Calculated properties

crystal  space group  observed  functional  remark  result
monoclinic MnSb2S4  C2/m  MnSb2S4 (phase not stated): band gap 1.0 eV (600 to 750 K, thermal gap, electrical conductivity)  HSE  -  calculated E_g (direct) 2.07 eV; calculated E_gap with SO coupling 1.77 eV
In2O7Si2  C2/m, No. 12  -  HSE  -  calculated E_g (direct) 4.79 eV; calculated E_gap with SO coupling 4.72 eV
Li2Mg3Si2  R3m, No. 160  -  HSE  -  calculated E_g (direct) 1.16 eV; crystallographic density D_x 1.86 g/cm3; formation energy with respect to competing phases 8 meV/atom
As4Se3  Pnma, No. 62  -  HSE06+D3  -  calculated E_g (direct) 1.76 eV; crystallographic density D_x 4.96 g/cm3; formation energy with respect to competing phases 55 meV/atom
Lu2ZnS4  Pnma  band gap 3.7 eV (olivine type)  HSE  -  calculated E_g (direct) 3.39 eV; calculated E_gap with SO coupling 3.34 eV; crystallographic density D_x 5.60 g/cm3; formation energy with respect to competing phases 11 meV/atom
DyAsO4  I41/amd  -  HSE  4f levels left out  calculated E_g (direct) 6.14 eV; calculated E_gap with SO coupling 6.14 eV
Ag5Ba2LaS6  C2/m, No. 12  -  HSE  -  calculated E_g (direct) 2.43 eV
Lu2O4Sr  Pnma, No. 62  -  HSE  -  calculated E_g (direct) 5.31 eV
S4SiSr2  P21, No. 4  S4SiSr2 (P21/m): optical gap 4.35 eV (roughly, the onset of absorption, at an unstated temperature, by diffuse reflectance, on a powder); S4SiSr2 (monoclinic P21/m): band gap 4.35 eV (powder, diffuse reflectance); S4SiSr2 (monoclinic, P21/m): density 3.18 g/cm³ (direct density measurement)  r2SCANh  -  calculated E_g (direct) 4.33 eV; calculated E_gap with SO coupling 4.14 eV; crystallographic density D_x 3.19 g/cm3; formation energy with respect to competing phases -62 meV/atom
K2O2Pt  Immm, No. 71  -  HSE  -  calculated E_g (direct) 3.18 eV
K2O6Si2Zn  C2221, No. 20  -  HSE  -  calculated E_g (direct) 5.99 eV
Na2NbO4Rb  P21/m, No. 11  -  HSE  -  calculated E_g (direct) 5.36 eV; calculated E_gap with SO coupling 5.34 eV
AsGaO4  Cmmm, No. 65  AsGaO4 (hexagonal, P3121): density 4.2 g/cm³ (calculated from X-ray cell)  r2SCANh  -  calculated E_g (direct) 2.70 eV; crystallographic density D_x 6.13 g/cm3
Br2ClSc  C2/m, No. 12  -  HSE06+D3  -  calculated E_g (direct) 4.08 eV; crystallographic density D_x 3.53 g/cm3; formation energy with respect to competing phases 7 meV/atom
KLaO8W2  C2/m, No. 12  -  HSE  -  calculated E_g (direct) 5.31 eV; calculated E_gap with SO coupling 5.25 eV; crystallographic density D_x 6.47 g/cm3; formation energy with respect to competing phases -37 meV/atom
AuKS2  P4/mbm, No. 127  -  HSE  -  calculated E_g (direct) 2.36 eV; calculated E_gap with SO coupling 2.00 eV